Simulation summary

Ga4S2SeTe (P3m1) | MACE-MPA-0+D3(BJ) (machine-learned potential) | wavenumber of the lowest-lying optical phonon at the Brillouin zone centre (negative if imaginary) 25.50 cm⁻¹
B20 NiSi | LDA | V/N 11 Å³/atom; vs experimental value: NiSi (Pnma): volume 12.09 Å³/atom (diffraction)
ordered Ge$_{0.3}$Si$_{0.7}$ (Imm2), +3% equibiaxial strain in (001) | r2SCAN | longest Ge–X distance (X = first-shell neighbor) 2.439 Å | strain component in the direction normal to (001) -2.169 %
ordered Sn$_{0.25}$Si$_{0.25}$Ge$_{0.5}$ (Cm), -1% equibiaxial strain in (001) | PBE0 | computed E$_{g}$ 1.3 eV
ZnSbCoO4 (P4322) | PBE+U | cell parameter a 6.301 Å | lattice parameter c 8.869 Å
TaTiN$_{2}$ (P3m1) | PET-MAD-S 1.6 (machine-learned potential) | V/N 12 Å³/atom
LiPF$_{4}$ (P$\bar{4}$3m) | GW (G0W0 from PBE) | computed E$_{g}$ 6.3 eV
MnPTe$_{3}$ (C2/m) | PBE | electronic density of states near the Fermi level (within about 0.2 eV) 0.547 states/eV per atom | spin polarization near the Fermi level 28.25 % | maximum spin magnetic moment on a single atom 4.037 μ_B
Ga$_{2}$Cu$_{4}$O$_{7}$ (P6$_{3}$/mmc) | PBEsol | cell parameter a 3.146 Å | lattice parameter c 32.99 Å | crystallographic density D$_{x}$ 5.940 g cm⁻³ | average distance from each atom to its closest neighbor 1.927 Å
Hg4SSe2Te (P3m1) | PBE | V/N 32 Å³/atom
ordered Sc$_{0.25}$Al$_{0.75}$N (P$\bar{4}$3m), in the unit cell of GaAl$_{3}$N$_{4}$ | PBE | wavenumber of the lowest-lying optical phonon at the Brillouin zone centre (negative if imaginary) 265.6 cm⁻¹ | average high-frequency dielectric constant 5.307
CrHfN$_{2}$ (P$\bar{6}$m2) | PBEsol | wavenumber of the lowest-lying optical phonon at the Brillouin zone centre (negative if imaginary) 83.45 cm⁻¹
inverse spinel Ga$_{2}$MgO$_{4}$ (Imma) | HSE06@PBE | computed E$_{g}$ 4.4 eV
AlB$_{7}$N$_{6}$P$_{2}$ (Cm) | PBE+D3(BJ) | hole effective mass (harmonic mean over directions) 0.417 mₑ
InSb (P4/mmm), at p = 1.5 GPa | PBEsol | V/N 27 Å³/atom; vs experimental value: InSb (F-43m) at ambient pressure: volume 33.98 Å³/atom (diffraction)
Al$_{2}$NP (P3m1) | PBEsol | elastic modulus C$_{44}$ 48.78 GPa
Ni2GeSi (Pmm2) | MS2 | computed E$_{g}$ 0.0 eV
GeSiO4 (Cmmm), +3% uniaxial strain along [010] | LDA | strain energy per atom 10.89 meV per atom | longitudinal stress in uniaxial tension (+) or compression (−) 13.89 GPa
Si2GeSn (Pm), +4.5% biaxial strain in the (010) plane | r2SCAN | strain energy per atom 44.77 meV per atom | mean biaxial stress (tension positive) 6.053 GPa
Ga$_{3}$InN$_{3}$Sb (P3m1), -2% equibiaxial strain in (0001) | LDA | electronic density of states near the Fermi level (within about 0.2 eV) 0.138 states/eV per atom
GeHf$_{3}$O$_{8}$ (C2), shear strain of +1.12% between the [001] and [010] directions | WC (remark: doubtful) | hole effective mass (harmonic mean over directions) 1.880 mₑ
Ge2HfSnO6 (P4/m) | MACE-MPA-0 (machine-learned potential) | V/N 13 Å³/atom
S (P3$_{1}$21) | r²SCAN+D4 | computed E$_{g}$ 2.3 eV; vs experimental value: S (orthorhombic, Fddd): band gap 2.6 eV
CaZn2N2 (P-3m1) | PET-OMAD-S (machine-learned potential) | V/N 12 Å³/atom
Al$_{2}$GaRu$_{2}$Pt (Cmmm) | PET-OMat-S (machine-learned potential) | ΔE$_{f}$ -0.7 eV/atom
Ni$_{7}$CoGe$_{4}$Si$_{4}$ (Pm), -1% equibiaxial strain in (010) | r2SCAN | electronic density of states near the Fermi level (within about 0.4 eV) 0.282 states/eV per atom | strain energy per atom 1.366 meV per atom | mean biaxial stress (tension positive) -1.926 GPa
Ta$_{2}$TiHfSi$_{8}$ (Pm) | LAK | computed E$_{g}$ 0.0 eV
Si$_{2}$CN$_{4}$ (Aea2), -1.2% equibiaxial strain in (001) | GFN1-xTB (tight binding) | strain energy per atom 4.134 meV per atom | mean biaxial stress (tension positive) -3.859 GPa
Ga$_{2}$In$_{2}$SbAs$_{3}$ (R3m) | PET-OMat-S (machine-learned potential) | ΔE$_{f}$ -0.2 eV/atom
Cs3NbO8 (I-42m) | MACE-MPA-0 (machine-learned potential) | elastic modulus C$_{44}$ 11.37 GPa | Poisson's ratio (Voigt–Reuss–Hill average) 0.326 | polycrystalline longitudinal elastic wave velocity v$_{l}$ 3.338 km/s | v$_{t}$ (polycrystal) 1.697 km/s | elastic Debye temperature θ$_{D}$ 208.6 K
ordered Ga$_{0.75}$Al$_{0.25}$N (P3m1), +1% [0001] uniaxial strain | PBE | V/N 12 Å³/atom
MgGeN$_{2}$ (R3m) | PBEsol | bulk modulus B$_{0}$ 139 GPa